[MACE-MPA-0 (machine-learned potential)] Sn2GaAu2Sb (P-4m2, No. 115): volume = 25.0 Å³ per atom
[PET-OMat-S (machine-learned potential)] Nb2Hf3N5 (R-3m, No. 166), -0.5% uniaxial strain along [1-100]: volume = 11.4 Å³ per atom
[r2SCAN] NbP (Fm-3m, No. 225): volume = 16.2 Å³ per atom
[Tersoff (force field)] zinc-blende GaAs (F-43m), +1% biaxial strain in the (110) plane: volume = 22.9 Å³ per atom [experimental value: unstrained GaAs (F-43m): volume = 22.59 Å³/atom (diffraction)]
[PBE] ordered Sn0.5Si0.5C (P63mc, No. 186), P3m1 order with 50% unlike pairs: volume = 13.3 Å³ per atom
[PET-OMat-S (machine-learned potential)] Al2InN3 (Cmc21, No. 36): volume = 12.1 Å³ per atom
[r2SCAN] ZnLa (Pm-3m, No. 221): volume = 26.5 Å³ per atom [experimental value: volume = 26.37 Å³/atom (diffraction)]
[PET-OMat-S (machine-learned potential)] TiSiC2 (P3m1): volume = 11.9 Å³ per atom
[PET-MAD-S 1.6 (machine-learned potential)] YAl3B2N6 (P3m1) (remark: doubtful: it relaxed to a cell whose proportions differ from the given one's by over 8%): volume = 11.0 Å³ per atom
[PET-MAD-S 1.6+D3(BJ) (machine-learned potential)] In2Ga2SSe3 (P3m1), +1% uniaxial strain along [1-100]: volume = 26.1 Å³ per atom
[PBEsol] ordered Mg0.5Zn0.5S0.25Te0.75 (Pm, No. 6): volume = 27.9 Å³ per atom
[PBEsol] Cu3PSb (P-6m2, No. 187), at 15 GPa: volume = 16.2 Å³ per atom